compound, space group, system, functional, remark, result, measured
TaTiC2, P4/mmm, -, AM05, doubtful: it includes the strain energy of another functional's geometry, enthalpy of formation -0.88 eV/atom, -
nevskite (bismuth monoselenide), -, "N_Se center (site 1 of 3), 1-in-18 replacement", B3LYP, doubtful, total spin moment m_s of the cell 0.000 Bohr magnetons; maximum atom-resolved spin moment 0.000 Bohr magnetons, -
TaNO, C2/m, -, PBEsol, -, minimum atomic pair distance r_min 1.912 angstrom, -
AgCuAl(010), #44, 7.9-Å-thick slab, r2SCAN, -, electron work function 4.06 eV, -
caesium(0001), #194, 4.4-Å-thick slab, PBEsol, -, electronic DOS in a window of about ±0.2 eV centered on the Fermi energy 1.103 states/eV per atom, -
Mg3Ni3As4, R3m, "Li substituting for Mg, 1 in 9", r2SCAN, -, electronic DOS in a window of about ±0.4 eV centered on the Fermi energy 0.393 states/eV per atom, -
GeBiSb3Se7, P3m1, "neutral Se vacancy (site 5 of 7), 36-atom cell, from the pure elements", LDA, doubtful: it includes the strain energy of another functional's geometry, E_form 2.26 eV, -
Au2AgSn, #187, "Pb_Sn center, 1-in-8 replacement", PBE, doubtful: it includes the strain energy of another functional's geometry, substitutional energy 0.25 eV, -
BiTaTe4(100), #31, 3.9-Å-thick slab, PBE, -, electron affinity χ 3.62 eV, -
PdNi, R-3m, "(10-10) surface, 4.6 Å film", PBEsol, -, electronic DOS in a window of about ±0.2 eV centered on the Fermi energy 1.671 states/eV per atom; spin polarisation in the vicinity of the Fermi level -74.41 %; maximum atom-resolved spin moment 0.944 Bohr magnetons, -
CdPbSTe, R3m, "Al substituting for Pb, 1 in 7", mBJ, -, calculated width of the largest electronic gap close to E_F 1.207 eV; calculated ε(lowest unoccupied) − ε(highest occupied) 0.000 eV, -
Bi2Sb2Te5Se, -, 2D slab, HSE06, -, calculated bandgap 1.13 eV, -
CaMg9FeCo, P-6m2, -, PBEsol, -, cell volume per atom 20.9 Å³/atom, -
ordered Mg0.25Zn0.75O(11-20), #156, 4.9-Å-thick slab, PBE, -, calculated lowest direct bandgap 1.862 eV, "Mg0.25Zn0.75O (alloy, wurtzite, P63mc): band gap = 3.8 eV (film, 300 K, optical absorption)"
Cd2SnGeO6, #146, "Sn_Ge^{0} center, supercell size: 40 atoms", PBE0@PBE, -, calculated width of the largest electronic gap close to E_F 3.368 eV; calculated ε(lowest unoccupied) − ε(highest occupied) 3.368 eV, -
CoCu(100), #12, 8.2-Å-thick slab, MEAM (force field), -, surface energy per unit area 1.41 J m⁻², -
GeCu2O4, #121, -, PBE, -, cell volume per atom 12.4 Å³/atom, -
Mg3CdZn2O6, #156, "v_Zn^{0} center (site 2 of 2), vs. pure elements, 36 atoms/cell", PET-OMat-S+D3(BJ) (machine-learned potential), -, E_form 5.25 eV, -
ordered In0.5Ga0.5As(11-20), #156, 8.4-Å-thick slab, PBE, -, surface energy per unit area 0.38 J m⁻², -
In2GaP3, Cm, -, r2SCAN, -, calculated bandgap 1.28 eV, -
La3Mg, -, "(111) thin film, approximately 12 Å thick, with Ag on the outermost La sites", PBE, doubtful, electronic DOS in a window of about ±0.2 eV centered on the Fermi energy 0.653 states/eV per atom, -
ZnSnO3, C2/m, -, PBE, -, calculated bandgap 0.72 eV, "ZnSnO3 (R-3): optical gap = 3.7 eV (at an unstated temperature, by optical absorption)"
ordered Hf0.8Zr0.2Se2, #12, -, LDA, doubtful, electron effective mass m* 0.45 m_0, -
ordered W0.5Mo0.5Te2, #6, -, SCAN, -, calculated bandgap 0.00 eV, -